DFT results

orthorhombic La3In2 in No. 71 | r²SCAN | density 6.67 g/cc | E_hull (compound itself excluded from the hull) 17 meV atom⁻¹ | cohesion energy 3.87 eV per atom | D(E_F) 0.74 per eV per atom
hexagonal CsNi2In9 in No. 191 | r²SCAN+rVV10 | density 7.38 g/cc | E_hull (compound itself excluded from the hull) -1 meV atom⁻¹ | cohesion energy 3.08 eV per atom | D(E_F) 0.27 per eV per atom
Mg11Cd4BeTe16 in I-42m | HSEsol | E_form -0.85 eV per atom
orthorhombic Sr3NiZn2 in No. 62, (1 0 1) slab, slab: large | BEEF-vdW, on RPBE's structures | E_ads(H) from BEEF-vdW -0.42 eV | E_ads(S) from BEEF-vdW -3.20 eV | E_ads(H) − E_ads(S) (BEEF-vdW) 2.77 eV
trigonal ZrFe3 in No. 156 | r²SCAN | largest atom-resolved magnetic moment 3.16 Bohr magnetons | saturation magnetic polarisation J_s 1.29 T | abs(P(E_F)) 5 % | min(E_non-FM) − E_FM 63 meV per magnetic atom
orthorhombic BaCaGa4O8 in No. 44 | an optimally tuned hybrid with spin-orbit coupling | theoretical band gap 6.05 eV
beta-PbO | HSE06+D3 | theoretical min. direct gap 3.20 eV | theoretical band gap in the presence of spin-orbit coupling 2.83 eV | density 10.02 g/cc | E_hull (compound itself excluded from the hull) 10 meV atom⁻¹ [experiment: band gap = 2.8 eV (massicot (β), approximate value), density = 9.63 g/cm³ (yellow, orthorhombic (massicot), 303 K); PbO (P4/nmm): smallest direct gap = 2.84 eV (300 K, optical absorption)]
Cu11Sb3 in Amm2, (011) surface | r²SCAN | r²SCAN adsorption energy of H -0.509 eV
triclinic BaDyFe4O7 in No. 1, silver in an interstitial position (Ag_i) | r²SCAN+U (remark: 4f moments left out) | change in cell volume induced by one extra silver atom 18.6 Å³ | change in total magnetization of the cell upon insertion of one Ag atom -1 Bohr magnetons
Hf4Co7Ge6 in Im-3m | r²SCAN | minimum site-exchange energy of two unlike atoms 2.39 eV
monoclinic GdCuS2 in No. 14 | HSE | theoretical band gap 2.18 eV
orthorhombic Zr3Ag4Zn2 in No. 66 | r²SCAN | E_form -0.16 eV per atom
tetragonal MgCd4S5 in No. 82 | DD-RSH-CAM with spin-orbit coupling | theoretical excess of the smallest direct bandgap over the fundamental bandgap at the DD-RSH-CAM level 0.00 eV
triclinic Mg4Cd8Zn4OTe15 in No. 1 | HSEsol | theoretical band gap 1.34 eV
β-Mo2N | GGA-PBEsol | E_form -0.41 eV per atom [experiment: formation enthalpy = -81.89 kJ/mol (powder, 298 K, combustion calorimetry)]
ZnZr6N4 in P63/mmc | r²SCAN | V/N 14.7 Å³/atom
rhombohedral Ra3Ir2O9 in No. 167 | r²SCAN | largest atom-resolved magnetic moment 0.95 Bohr magnetons | saturation magnetic polarisation J_s 0.00 T | min(E_non-FM) − E_FM -76 meV per magnetic atom
triclinic CuWO4 in P-1, (001) surface | r²SCAN | r²SCAN adsorption energy of H -0.93 eV
triclinic CrV3O6 in No. 1 | r²SCAN+U | density 4.98 g/cc | E_hull (compound itself excluded from the hull) 6 meV atom⁻¹
tetragonal Nb4W2Mo3 in No. 139 | r²SCAN | shear modulus of elasticity 90 GPa | modulus of elasticity in tension 239 GPa
tetragonal Hf2Al in No. 140 | r²SCAN | V/N 20.2 Å³/atom
monoclinic SrAu2Al3 in No. 12 | r²SCAN | E_form -0.61 eV per atom
tetragonal Mn4Ni15Ga in No. 123, (0 0 1) slab | r²SCAN | E_surf 2.17 J m⁻²
monoclinic MoAl31Sb8As24 in No. 8 | r²SCAN+rVV10 | largest atom-resolved magnetic moment 1.86 Bohr magnetons | saturation magnetic polarisation J_s 0.00 T | min(E_non-FM) − E_FM -2 meV per magnetic atom
hexagonal NaCuTe in No. 194 | HSE | theoretical band gap 1.69 eV
triclinic Tl2GeSe3 in No. 2 | HSE | theoretical band gap 1.77 eV [experiment: band gap = 1.7 eV (triclinic)]
orthorhombic Ti3MoB4 in No. 38 | r²SCAN | average surface energy of the equilibrium crystal shape 3.10 J m⁻² | area fraction of the dominant facet family in the Wulff shape 40 % | ECS flatness 1.06 | elongation of the Wulff shape 1.08 | sphericity Ψ of the equilibrium particle shape 0.94 | formation energy ΔE_f for a 5 nm crystallite -0.618 eV per atom
orthorhombic YInN2 in No. 33 | HSE | theoretical min. direct gap 2.78 eV | density 5.80 g/cc | E_hull (compound itself excluded from the hull) 152 meV atom⁻¹
rock-salt TaC in Fm-3m, ion: C, by: vacancy, directions: 1 | r²SCAN (on a learned potential's structures, which DFT didn't relax again where its forces were small, with any size correction from that potential's own relaxations) | V_C hopping barrier E_mig for the easiest percolating pathway 3.85 eV
tetragonal Y5Al3C4 in No. 127, (1 0 0) slab | r²SCAN+rVV10 | E_surf 1.75 J m⁻²
monoclinic FeSi23O48 in No. 5 | r²SCAN (remark: the magnetic order is undecided) | total magnetic moment per atom 0.06 μB per atom
tetragonal MnAl3 in No. 139 | r²SCAN | bulk modulus 80 GPa